FeZn11Ga2 in C2/m by DFT-PBE → density 7.20 g/cm³, energy above the lowest-energy combination of other phases 54 meV atom⁻¹, cohesive energy (E_coh) 1.60 eV atom⁻¹, density of states at the Fermi energy 0.27 per eV per atom
CuCrO3 in Pnma by r2SCAN+U → maximum atomic magnetic moment μ_max 2.12 μB, magnetization 0.25 T, absolute spin polarisation at the Fermi level 100 %
Be2PtS3 in P-4m2 by DFT-r2SCAN → enthalpy of formation -0.99 eV atom⁻¹
LuMgPtTl in No. 216 by r2SCAN+rVV10 → density 12.84 g/cm³, cohesive energy (E_coh) 4.23 eV atom⁻¹, density of states at the Fermi energy 0.209 per eV per atom
Cr(OH)3 in No. 1 by r2SCAN+rVV10 → magnetic moment per atom 0.00 μB/atom
Bi2InO3I3 in No. 59 by r2SCAN+rVV10 → atomic volume 24.5 A^3/atom
EuCuSn in No. 194 by r2SCAN+rVV10 → shear modulus μ 24 GPa, modulus of elasticity in tension 62 GPa
MnRhP in P-62m by PBEsol+DMFT at 600 K with a fixed double counting, paramagnetic → energy gap from paramagnetic DMFT 0.0 eV, largest equal-time local moment ⟨m_z²⟩^(1/2) from dynamical mean-field theory (DMFT) 3.52 μB, maximum persistent local magnetic moment along one axis in the paramagnetic state (DMFT) 3.3 μB
Zr2Br3Cl in No. 8 by r2SCAN+rVV10 → magnetic moment per atom 0.00 μB/atom
rock-salt strontium monoselenide in No. 225 by DFT-HSE06 → calculated min. direct gap 3.70 eV; vs experiment: smallest direct gap = 4.47 eV (single crystal, optical spectra)
Bi4CuCoO8 in P-4 by r2SCAN+U → magnetic moment per atom 0.00 μB/atom
BaSn3 in No. 194 by DFT-r2SCAN → magnetic moment per atom 0.00 μB/atom
Cs2CuSb(100) surface in No. 63 by band alignment in G0W0 (on r2SCAN's bands) → G₀W₀ ionisation potential (IP) 2.07 eV, electron affinity χ at the G_0W_0 level 0.09 eV
Li10Ti3Si2O15 in Cmc21 by DFT-r2SCAN → atomic volume 10.5 A^3/atom
K2MoCl6 in I4/mmm by r2SCAN+rVV10 → calculated min. direct gap 0.23 eV
LaCu5P3 in No. 63 by DFT-r2SCAN → calculated energy gap 0.00 eV
Be4TeSe3 in No. 121 by HSEsol → atomic volume 18.0 A^3/atom
MnRuO4 in I41md by DFT-r2SCAN → energy above the lowest-energy combination of other phases 3 meV atom⁻¹
Rb3ScBr6 in P21/c by DFT-PBE → enthalpy of formation -1.79 eV atom⁻¹
Ba2Mg(CO3)2(C2O4) in No. 2 by PBE0 → calculated min. direct gap 5.80 eV, density 3.85 g/cm³
BiRhSe in No. 198 by DFT-r2SCAN → enthalpy of formation -0.48 eV atom⁻¹
K2NiF4-type Sr2CoO4 by r2SCAN+rVV10 → maximum atomic magnetic moment μ_max 1.91 μB, magnetization 0.28 T, absolute spin polarisation at the Fermi level 33 %
Ac2Al2VO7Br in No. 100 by r2SCAN+U → density 6.25 g/cm³, energy above the lowest-energy combination of other phases 146 meV atom⁻¹
LiY2CuGe2 in P-6m2 by DFT-r2SCAN → magnetic moment per atom 0.00 μB/atom
La3Cu3As4 in No. 12 by DFT-r2SCAN → density 6.76 g/cm³, energy above the lowest-energy combination of other phases 44 meV atom⁻¹, cohesive energy (E_coh) 4.59 eV atom⁻¹, density of states at the Fermi energy 0.06 per eV per atom
Hf3Zr2Sn3B in No. 193 by DFT-r2SCAN → magnetic moment per atom 0.00 μB/atom
potassium tetrafluoroaurate(III) in No. 12 by DFT-r2SCAN → enthalpy of formation -1.95 eV atom⁻¹
double perovskite Ba2MgMoO6, metal: Mg, start: crystal by DFT-PBE → cathodic limit vs. Mg 0.87 V, theoretical Mg capacity of the first reduction plateau 328 mAh/g, oxidative decomposition voltage relative to magnesium metal 2.59 V, Mg capacity of the first oxidation step 109 mAh/g, span of the voltage stability range referenced to Mg 1.71 V
CsFeO2 in No. 186, element: Fe by r2SCAN, contact part → Fermi contact hyperfine field at Fe 33.8 T
FeHfF6 in No. 2 by r2SCAN+U (remark: the magnetic order is undecided) → maximum atomic magnetic moment μ_max 3.49 μB, magnetization 0.38 T, E(lowest non-FM order) − E(FM) 0.0 meV per magnetic atom
Li2CoW2O8 in P-1 by r2SCAN+U → density 6.95 g/cm³, energy above the lowest-energy combination of other phases -9 meV atom⁻¹
Th6Tl2C in No. 225 by r2SCAN+rVV10 → atomic volume 27.6 A^3/atom